compound; symmetry; theory; modulus of rigidity [GPa]; Young's modulus of elasticity [GPa]; experiment
CaPbTe2; P4/mmm; r2SCAN+rVV10; 26; 64; -
A15 Ti3Au; -; DFT (r2SCAN); 77; 196; -
Ba3SnO5; I4/mcm; DFT (r2SCAN); 36; 91; -
KCuS; Pnma; DFT (r2SCAN); 5; 14; -
MgZn2Te3; Imm2; r2SCAN+rVV10; 20; 52; -
TaMo4; I4/mmm; DFT (r2SCAN); 122; 316; -
Sr3GeO5; I4cm; r2SCAN+rVV10; 55; 135; -
AlMoO3; P21/m; r2SCAN+U; 62; 160; -
AlSiTe; R-3m; r2SCAN+rVV10; 23; 55; -
Bi2SnSe4; R3m; r2SCAN+rVV10; 20; 49; -
Sc3CuO; Cmcm; DFT (r2SCAN); 54; 140; -
TlAg6F12; R-3; DFT (r2SCAN); 12; 35; -
Li4Ti5V3O16; P2/m; r2SCAN+U; 72; 183; -
GeSiS3; P21/c; r2SCAN+rVV10; 14; 34; -
BaMg5Bi4; P-3m1; r2SCAN+rVV10; 18; 48; -
spinel CdAl2O4; -; DFT (r2SCAN); 72; 192; -
LaMnFeSi2; P4/nmm; DFT (r2SCAN); 69; 166; -
PtSeO4; C2/c; DFT (r2SCAN); 10; 26; -
InSbTe; Pnma; r2SCAN+rVV10; 16; 39; -
InSb2Te; P-3m1; DFT (LDA); 17; 43; -
TaRhP; Pnma; DFT (PBEsol); 88; 237; -
GeTe; Pnma; r2SCAN+rVV10; 14; 36; GeTe (R3m): shear modulus 20 GPa (resonant ultrasound spectroscopy at room temperature), Young's modulus 50.9 GPa (resonant ultrasound spectroscopy at room temperature)
Cr3SiB4; Pmmm; DFT (r2SCAN); 173; 429; -
CaZnTeS; R3m; DFT (r2SCAN); 7; 20; -